Computed values

- Mg2Zn3O5 [Cm]: SevenNet-0 (machine-learned potential) (remark: without LO-TO splitting) highest optical phonon frequency at Γ 553 cm⁻¹
- AgAlAs2P2 [C2], at 1.5 GPa: DFT (PBEsol) (remark: without LO-TO splitting) highest optical phonon frequency at Γ 406 cm⁻¹
- rock-salt cerium monotelluride: PW91 (remark: without LO-TO splitting) highest optical phonon frequency at Γ 153 cm⁻¹
- Zn6SeSTe4 [P3]: Stillinger-Weber (force field) (remark: without LO-TO splitting) highest optical phonon frequency at Γ 410 cm⁻¹
- indium monosulfide, freestanding sheet: DFT-LDA (remark: without LO-TO splitting) highest optical phonon frequency at Γ 297 cm⁻¹
- Sn3Si5 [Amm2]: DFT-LDA (remark: without LO-TO splitting) highest optical phonon frequency at Γ 443 cm⁻¹
- GeHf2O6 [C222]: DFT (PBEsol) (remark: without LO-TO splitting) highest optical phonon frequency at Γ 978 cm⁻¹
- Ga4Se3S [P3m1]: SevenNet-l3i5+D3(BJ) (machine-learned potential) (remark: without LO-TO splitting) highest optical phonon frequency at Γ 300 cm⁻¹ [expt.: Ga4Se3S (alloy, P-6m2): highest zone-centre phonon 324.9 cm⁻¹ (300 K, Raman scattering)]
- MoNi [R-3m]: PET-OMat-S (machine-learned potential) (remark: without LO-TO splitting) highest optical phonon frequency at Γ 219 cm⁻¹
- β-gallium selenide, at 1.5 GPa: BLYP+D3 (remark: without LO-TO splitting) highest optical phonon frequency at Γ 303 cm⁻¹ [expt.: GaSe (hexagonal layered (beta), P63/mmc) at ambient pressure: highest zone-centre phonon 306.4 cm⁻¹ (single crystal, Raman scattering)]
- MgW [Cmmm], -3% biaxial strain in the (010) plane, other dimensions held: DFT (PBEsol) (remark: without LO-TO splitting) highest optical phonon frequency at Γ 340 cm⁻¹
- Ga3P2As [P3m1], on the lattice of In3P2As: DFT (PBE) (remark: without LO-TO splitting) highest optical phonon frequency at Γ 271 cm⁻¹